1. AgPt (P4/mmm): PBE electronic density of states near the Fermi level (within about 0.4 eV) 0.713 states/eV per atom
2. Nb<sub>3</sub>V (Fm-3m): BLYP electronic density of states near the Fermi level (within about 0.4 eV) 1.552 states/eV per atom, ΔE<sub>mix</sub> vs. Im-3m V and Im-3m Nb 46.88 meV/atom
3. AlB2-type ZrB<sub>2</sub> (P6/mmm): PBEsol electronic density of states near the Fermi level (within about 0.4 eV) 0.100 states/eV per atom, Voigt–Reuss–Hill shear modulus 243.0 GPa, Young's modulus (Voigt–Reuss–Hill average) 551.1 GPa, c<sub>11</sub> 586.9 GPa, c<sub>12</sub> 57.02 GPa, c<sub>13</sub> 129.2 GPa; vs measured: shear modulus 220 GPa (ceramic, >95% dense), Young's modulus 489 GPa (AlB2 type (C32), ceramic, 99.8% dense), C11 567.8 GPa (single crystal, 300 K), C12 57 GPa (hexagonal), C13 120.5 GPa (single crystal, 300 K)
4. CoRuAl<sub>2</sub> (P4/mmm), (2,2) superlattice: PBE electronic density of states near the Fermi level (within about 0.4 eV) 0.587 states/eV per atom
5. face-centered cubic Al: LDA electronic density of states near the Fermi level (within about 0.4 eV) 0.420 states/eV per atom
6. Hf<sub>3</sub>ScN<sub>4</sub> (Pm-3m): SCAN (remark: doubtful) electronic density of states near the Fermi level (within about 0.4 eV) 0.246 states/eV per atom
7. L12 ScAl<sub>3</sub>: r2SCAN electronic density of states near the Fermi level (within about 0.4 eV) 0.301 states/eV per atom
8. LaPd<sub>2</sub>Pb (P4/mmm): LDA electronic density of states near the Fermi level (within about 0.4 eV) 0.525 states/eV per atom, Voigt–Reuss–Hill shear modulus 20.27 GPa, Young's modulus (Voigt–Reuss–Hill average) 57.06 GPa, maximum zone-centre vibrational frequency of the computational cell 131.2 cm⁻¹, polycrystalline Poisson's ratio ν (Hill average) 0.408, polycrystalline longitudinal elastic wave velocity v<sub>l</sub> 3.420 km s⁻¹
9. Y2ZnHg (Fm-3m): r2SCAN (remark: doubtful: the average over energy may be far from the value at the Fermi level itself, and can even change the other way) electronic density of states near the Fermi level (within about 0.4 eV) 0.759 states/eV per atom
10. Ag<sub>3</sub>Rh (Pm-3m): PBEsol electronic density of states near the Fermi level (within about 0.4 eV) 0.740 states/eV per atom, maximum zone-centre vibrational frequency of the computational cell 202.8 cm⁻¹, ΔE<sub>mix</sub> vs. Fm-3m Rh and Fm-3m Ag 237.5 meV/atom
11. rock-salt TiN (Fm-3m): PBE electronic density of states near the Fermi level (within about 0.4 eV) 0.423 states/eV per atom
12. AgRh<sub>3</sub> (Pm-3m): LDA (remark: doubtful) electronic density of states near the Fermi level (within about 0.4 eV) 1.561 states/eV per atom, largest single-site spin moment (m<sub>max</sub>) 0.000 μ_B
13. bcc Ba: revPBE electronic density of states near the Fermi level (within about 0.4 eV) 1.410 states/eV per atom
14. ordered Zr<sub>0.5</sub>Ti<sub>0.5</sub>C (P4/mmm): WC electronic density of states near the Fermi level (within about 0.4 eV) 0.169 states/eV per atom
15. TaTiC<sub>2</sub> (P4/mmm): PBE (remark: doubtful) electronic density of states near the Fermi level (within about 0.4 eV) 0.297 states/eV per atom
16. LaY<sub>3</sub>S<sub>4</sub> (Pm-3m): PBEsol electronic density of states near the Fermi level (within about 0.4 eV) 0.458 states/eV per atom, Voigt–Reuss–Hill shear modulus 44.76 GPa, Young's modulus (Voigt–Reuss–Hill average) 116.8 GPa, maximum zone-centre vibrational frequency of the computational cell 328.3 cm⁻¹, excess enthalpy over a mechanical mixture of Fm-3m LaS and Fm-3m YS 38.47 meV/atom, polycrystalline Poisson's ratio ν (Hill average) 0.304
17. bcc Ta: PBEsol electronic density of states near the Fermi level (within about 0.4 eV) 1.333 states/eV per atom, Voigt–Reuss–Hill shear modulus 72.72 GPa, Young's modulus (Voigt–Reuss–Hill average) 195.6 GPa, c<sub>11</sub> 293.9 GPa, c<sub>12</sub> 168.9 GPa, c<sub>44</sub> 80.45 GPa; vs measured: shear modulus 69.2 GPa (bcc), Young's modulus 186.2 GPa (bcc), C11 266.8 GPa (bcc, single crystal, 300 K), C12 157.4 GPa (single crystal, 300 K, adiabatic), C44 82.6 GPa (cubic, single crystal, 298 K)
18. NaTl-type LiZn (Fd-3m): r2SCAN electronic density of states near the Fermi level (within about 0.4 eV) 0.292 states/eV per atom, polarization-averaged intraband plasma energy 8.062 eV, ρ<sub>0λ</sub> averaged over transport directions 8.512 10⁻¹⁶ Ω m²
19. LaYRu<sub>6</sub>B<sub>4</sub> (P6/mmm): PBEsol electronic density of states near the Fermi level (within about 0.4 eV) 0.728 states/eV per atom, excess enthalpy over a mechanical mixture of P6/mmm YRu<sub>3</sub>B<sub>2</sub> and P6/mmm LaRu<sub>3</sub>B<sub>2</sub> 10.61 meV/atom
20. CaCd<sub>2</sub> (P6/mmm): PBEsol electronic density of states near the Fermi level (within about 0.4 eV) 0.563 states/eV per atom
21. ScAu (Pm-3m): AM05 electronic density of states near the Fermi level (within about 0.4 eV) 0.842 states/eV per atom
22. B1 TaC: r2SCAN electronic density of states near the Fermi level (within about 0.4 eV) 0.300 states/eV per atom, polarization-averaged intraband plasma energy 8.435 eV, ρ<sub>0λ</sub> averaged over transport directions 7.006 10⁻¹⁶ Ω m²; vs measured: plasma energy 7.9 eV (fit to optical phase data)
23. Al2Mo (I4/mcm), on the lattice of Al2Cu: PW91 electronic density of states near the Fermi level (within about 0.4 eV) 0.652 states/eV per atom
24. bcc Nb: PBEsol electronic density of states near the Fermi level (within about 0.4 eV) 1.337 states/eV per atom